As measured, ZnS (phase not stated) has an ionisation energy of 7.5 eV (photothreshold). When the (112̄0) hexagonal zinc(II) sulfide surface (5.7 Å thin film) is calculated with HSE06@PBE, the ionization energy is 7.04 eV.
We ran HSE06@PBE on the (100) surface of BaH2 (Pnma) (9.9 Å film) and found that its calculated E_gap is 3.79 eV.
We ran GGA-PBEsol on a neutral K-on-In antisite in Ga₂In₂K (I4/mmm, No. 139) (calculated in a cell of 25 atoms) and found that its density of electronic states g(E) within roughly 0.4 eV on either side of the Fermi level is 0.322 states/eV per atom.
When the (112̄0) GaBAs₂ surface (R3m, No. 160) (7.5 Å thin film) is calculated with GGA-PBE, the ionization energy is 5.00 eV.
We ran LDA on the (112̄0) ordered InP₀.₈As₀.₂ surface (R3m, No. 160) (8.5 Å thin film) (remark: doubtful: it includes the strain energy of another functional's geometry) and found that its surface energy σ is 0.73 J/m².
We ran GGA-PBEsol on ScZnInO4 (R3m) (remark: doubtful: it includes the strain energy of another functional's geometry) and found that its E_f is -2.25 eV atom⁻¹.
We ran PET-OMat-S (machine-learned potential) on the (110) surface of Li₃As (trilithium arsenide) (Fm3̄m, No. 225) (15.2 Å thin film) and found that its surface energy σ is 0.66 J/m².
In the lab, LiNbO3 (R3c) shows a band gap of 4.0 eV (approximate value). When ferroelectric lithium metaniobate is calculated with LDA, the calculated E_gap is 3.28 eV.
When the (001) B19 PtMo surface (19.6 Å thin film) is calculated with LDA, the nearest-neighbor distance averaged over all atoms is 2.692 Å, the extent of the slab's atomic coordinates along the surface normal is 17.67 Å and the minimum nearest-neighbour distance is 2.660 Å.
When otavite (cadmium(II) carbonate) (R3̄c, No. 167) is calculated with GGA-PBEsol, the static εr is 10.1.
When a neutral Se vacancy (next to 1 Ga and 2 In) in a sheet of ordered In₀.₅Ga₀.₅Se (48 atoms per supercell, pure elements as reference) is calculated with r2SCAN+D3(BJ)-ATM (remark: doubtful: it includes the strain energy of another functional's geometry), the energy of formation is 1.99 eV.
When a neutral Zn-on-Mg antisite in ZnMg₂O₃ (P3̄m1, No. 164) (calculated in a cell of 24 atoms) is calculated with GGA-PBEsol, the average outward displacement of the defect's nearest neighbors is 0.021 Å and the greatest distance moved by any host atom is 0.026 Å.
We ran HSEsol on CaMg5Te6 (Cm) and found that its calculated largest spacing between adjacent energy levels near the Fermi level is 3.064 eV and its calculated energy separation between the highest filled and lowest empty states is 3.064 eV.
When Mo2S3Se (Pm) is calculated with SCAN (remark: doubtful: it includes the strain energy of another functional's geometry), the E_f is -0.90 eV atom⁻¹.
When a neutral Sb-on-Fe antisite in half-Heusler FeTaSb (F4̄3m, No. 216) (24 atoms per supercell, pure elements as reference) is calculated with GGA-PBEsol, the energy of formation is 8.81 eV.
When the (001) surface of InNbO4 (P2/c) (7.8 Å film) is calculated with PW91 (remark: doubtful: it includes the strain energy of another functional's geometry), the surface energy σ is 1.26 J/m².
We ran GGA-PBE on the (010) TiGeSi surface (Imm2, No. 44) (5.2 Å thin film) and found that its workfunction is 4.21 eV.
When a neutral Ta vacancy in MoTaS₂Se₂ (P3m1, No. 156) (24 atoms per supercell, pure elements as reference) is calculated with PET-OMAD-S (machine-learned potential) (remark: doubtful: it includes the strain energy of another functional's geometry), the energy of formation is 4.66 eV.
We ran GGA-PBEsol on As on the S site in Al₂CS (R3m, No. 160) (substituted fraction x = 1/7) and found that its unit-cell edge length a is 3.448 Å, its unit cell dimension c is 18.17 Å, its mean distance between the dopant and its 4 nearest neighbours is 2.391 Å and its ΔV_atom/V_atom is 1.268 %.
We ran GGA-PBEsol on ordered Al₀.₇₅In₀.₂₅Sb (Pm3̄m, No. 221) (remark: doubtful) and found that its density of electronic states g(E) within roughly 0.4 eV on either side of the Fermi level is 0.511 states/eV per atom.
We ran GGA-PBEsol on the (010) Ti₂ZrN₃ surface (Immm, No. 71) (6.5 Å thin film) and found that its surface energy σ is 1.47 J/m².
Measurements on Cr (Im-3m) find a work function of 4.6 eV (average value). When the (001) surface of Cr (elemental chromium) (Im3̄m, No. 229) (4.2 Å thin film) is calculated with GGA-PBEsol (remark: doubtful), the workfunction is 3.84 eV.
As measured, Ga0.25Al0.75N (alloy, wurtzite, P63mc) has a band gap of 5.25 eV (film, 300 K, deep-UV photoluminescence). We ran GGA-PBE on ordered Ga₀.₂₅Al₀.₇₅N (Cm, No. 8) and found that its calculated smallest direct gap is 3.353 eV.
When Si5C3SnGe (Cm) is calculated with GGA-PBEsol, the mean atomic volume is 14.8 Å³/atom.